Calculated properties

CsI (Fm-3m) (+3% biaxial strain in the (001) plane, other dimensions held) was studied in HSE06@PBE, where its computed minimum direct band gap equals 4.777 eV. As measured, unstrained CsI (Pm-3m) has a band gap of 6.4 eV (host lattice of activated phosphor).
GaN (gallium nitride) (in the AlN lattice) was studied in GW (G₀W₀@PBE), where its computed minimum direct band gap equals 3.479 eV. In experiments on unstrained GaN (wurtzite, P63mc), the band gap is 3.4 eV (optical).
Within HSE06@PBE, an atomically thin sheet of InGe2SbS5 (under an in-plane biaxial strain of +3.6%) is found to have a computed minimum direct band gap of 1.207 eV.
Sc2YInO6 (R3) (+1% biaxial strain in the (0001) plane) was studied in LDA, where its computed minimum direct band gap equals 3.603 eV.
Within HSE06, CdI2-type tin diselenide (-2.25% [0001] uniaxial strain) is found to have a computed minimum direct band gap of 1.175 eV. Experiment gives unstrained SnSe2 (CdI2 type, P-3m1) a smallest direct gap of 1.62 eV (single crystal, 300 K, forbidden direct transitions, optical absorption edge).
Within PBE, In8GeSiO16 (P-1) (at 4 GPa) is found to have a computed minimum direct band gap of 1.219 eV.
ZnHg2S2Se (P3m1, No. 156) was studied in r2SCANh+D4, where its computed minimum direct band gap equals 0.428 eV.
NbNaS2 (P63/mmc, No. 194) was studied in GW (G₀W₀@PBE), where its computed minimum direct band gap equals 1.787 eV.
ordered WS1.25Se0.75 (P3m1, No. 156) ((0001) in-plane biaxial strain of -3%, no out-of-plane cell relaxation) was studied in HSE06@PBE, where its computed minimum direct band gap equals 2.234 eV.
Within HSE06@PBE, Ga2LuLaO6 (P4/mmm, No. 123) is found to have a computed minimum direct band gap of 5.005 eV.
cubic SrHfO3 (Pm-3m) was studied in LDA, where its computed minimum direct band gap equals 3.920 eV. In experiments on SrHfO3 (Pnma), the band gap is 6.1 eV (film, spectroscopic ellipsometry).
10H-silicon carbide (P3m1, No. 156) (-3.6% uniaxial deformation along [0001], cell otherwise fixed) was studied in LAK, where its computed minimum direct band gap equals 3.997 eV. Experiment gives unstrained SiC (cubic, F-43m) a smallest direct gap of 6.0 eV (300 K).
SnSi3C4 (P-43m) was studied in PBE, where its computed minimum direct band gap equals 1.798 eV.
rocksalt indium nitride (in the ScN lattice) was studied in LDA, where its computed minimum direct band gap equals 2.387 eV. Experiment gives unstrained InN (wurtzite, P63mc) a band gap of 0.7 eV (298 K, approximate).
Within HSE06@PBE, ordered Ge1.5Si1.5N4 (Pm, No. 6) (biaxial ε∥ = -0.5%, (100) plane) is found to have a computed minimum direct band gap of 4.949 eV.
LaTlSSe (R3m) was studied in r2SCAN, where its computed minimum direct band gap equals 2.823 eV.
Ge2SiN4 (Cc, No. 9) was studied in HSE06@PBE, where its computed minimum direct band gap equals 3.927 eV.
ordered GaP0.25As0.75 (R3m, No. 160) (-4.5% [0001] uniaxial strain) was studied in PW91, where its computed minimum direct band gap equals 0.385 eV. Experimentally, GaP0.25As0.75 (alloy, F-43m) has a band gap of 1.72 eV (film, photoluminescence).
Cd3STe2 (Cm, No. 8) (external pressure of 0.5 GPa) was studied in HSE06@PBE, where its computed minimum direct band gap equals 0.978 eV.
Cs2RbBiF6 (Fm-3m) was studied in PBE0, where its computed minimum direct band gap equals 7.056 eV.
Within PBEsol, BaSrTiZrO6 (F-43m) (-2.4% biaxial strain in the (001) plane) is found to have a computed minimum direct band gap of 2.389 eV.
Within GW (G₀W₀@PBE), LuYO3 (P3m1, No. 156) (+1.6% [0001] uniaxial strain) (remark: doubtful: the result may have an error that comes from the set-up or the analysis) is found to have a computed minimum direct band gap of 4.408 eV.
Within LDA, ordered Na1.5Li0.5ZnS2 (Imm2, No. 44) (external pressure of 20 GPa) is found to have a computed minimum direct band gap of 1.851 eV.
Within PBE+D2, ordered InSe0.5S0.5 (P-3m1, No. 164) (biaxial ε∥ = -3%, (0001) plane) is found to have a computed minimum direct band gap of 1.056 eV.